First-principles data

SevenNet-l3i5 (machine-learned potential) predicts that SnGa$_2$O$_4$ (space group Ama2, orthorhombic) has a formation energy of -1.66 eV per atom.
HSE03 predicts that KLi$_2$AuO$_2$ (space group P1, triclinic) (remark: doubtful: it includes the strain energy of another functional's geometry) has an energy relative to the I4mm order of 32.15 meV/atom.
PET-MAD-S 1.6 (machine-learned potential) predicts that TiWN (space group P31m) (+2.4% biaxial strain in the (0001) plane) has an energy relative to the unstrained cell of 15.18 meV/atom and a mean in-plane stress, positive in tension of 8.837 GPa.
rev-vdW-DF2 gives GeSiC2 (space group P-6m2) (at 4 GPa) a change in volume of -9.745 %.
vdW-DF predicts that AuCuMg2Si2 (space group F222) has a formation energy of 0.07 eV per atom.
r²SCAN gives Al3B5N8 (space group Pmm2) a mean electron effective mass of 0.67 electron masses.
HSE06@PBE predicts that RbSrLaTeO$_6$ (space group F-43m, cubic) ((111) biaxial strain, ε$_∥$ = +1.6%, ε$_⊥$ = 0) (remark: doubtful: the cells may differ in a second way, such as a distortion that only some of them made, so their differences needn't come from the stated change) has a calculated smallest direct gap of 4.593 eV.
PBE+D3(BJ) predicts that GeAsSbSe$_4$ (space group R3m, rhombohedral) has a volume of 22.7 Å³ per atom.
vdW-DF-cx gives NiAs-type MoN (space group P63/mmc) (+1% uniaxial strain along [11-20]) a density of states within about 0.2 eV of the Fermi level of 0.468 states/eV per atom and a mean Fermi velocity of 6.906 10⁵ m/s.
GGA-PBE gives Ni$_3$Cu$_3$Sn$_2$ (space group Pm, monoclinic) (at p = 9 GPa) a lattice constant a of 5.255 Å, a lattice constant b of 4.248 Å, a lattice constant c of 5.299 Å, a density of 9.686 g/cm³, a mean distance to the nearest neighbour of 2.540 Å and a shortest distance from Ni to its first shell of neighbours of 2.534 Å.
GGA-PBEsol predicts that a two-dimensional (2D) nanosheet of ordered W$_{0.5}$Mo$_{0.5}$O$_3$ (remark: doubtful) has an ionization potential of 8.20 eV.
GGA-PBE predicts that MnFePtCo9 (space group P3m1) (+1% biaxial strain in the (0001) plane) has a strain normal to the (0001) plane of -0.567 %.
GGA-PBEsol gives Al$_2$Ga$_2$P$_3$As (space group Pm, monoclinic) (remark: doubtful) a mean electron effective mass of 0.30 electron masses.
PBE0 predicts that HgZnSSe (space group P3m1) (-3.6% biaxial strain in the (10-10) plane) (remark: doubtful: the step to a band edge, which was taken from another method's bands, may not hold here) has a calculated band gap of 1.17 eV.
r2SCAN+rVV10 gives ordered HfS$_{0.5}$Se$_{1.5}$ (space group P3m1, trigonal) (+1% equibiaxial strain in (0001)) an energy relative to the unstrained cell of 2.221 meV/atom and a mean in-plane stress, positive in tension of 1.511 GPa.
Stillinger-Weber (force field) gives Cd3Zn5S8 (space group P3m1) (remark: without LO-TO splitting) a highest zone-center phonon frequency of 456 cm⁻¹.
GGA-PBE predicts that Mg2GeO4 (space group P-3m1) has a hole mass (harmonic mean over directions) of 4.615 m_e.
GGA-PBEsol predicts that violarite (FeNi$_2$S$_4$) (space group Fd-3m, cubic) has a volume of 14.1 Å³ per atom. Experimentally, FeNi2S4 (Fd-3m) has a volume of 15.14 Å³/atom (diffraction).
MACE-MPA-0 (machine-learned potential) predicts that HgPb2TeO6 (space group Fm-3m) has a volume of 15.1 Å³ per atom.
PET-OMat-S (machine-learned potential) predicts that CaSn (space group Cmcm) has a formation energy of -0.66 eV per atom. Measurements on CaSn (Cmcm) find a formation enthalpy of -38 kcal/mol (298 K).
r²SCAN predicts that hexagonal-diamond Ge (space group P63/mmc) (remark: doubtful: so small a gap may close between the k-points) has a calculated band gap of 0.07 eV.
GGA-PBE predicts that LaGaAl$_2$O$_6$ (space group R3, rhombohedral) has a lowest optical phonon at the zone centre (negative if imaginary) of 120.1 cm⁻¹.
HSE03 gives SnO2 (space group P3221) a calculated smallest direct gap of 3.153 eV. Experimentally, SnO2 (P42/mnm) has a band gap of 3.5 eV (approximate).
GGA-PBEsol gives defect chalcopyrite HgGa$_2$S$_4$ (-1% uniaxial deformation along [001]) (remark: without LO-TO splitting) a highest zone-center phonon frequency of 359 cm⁻¹.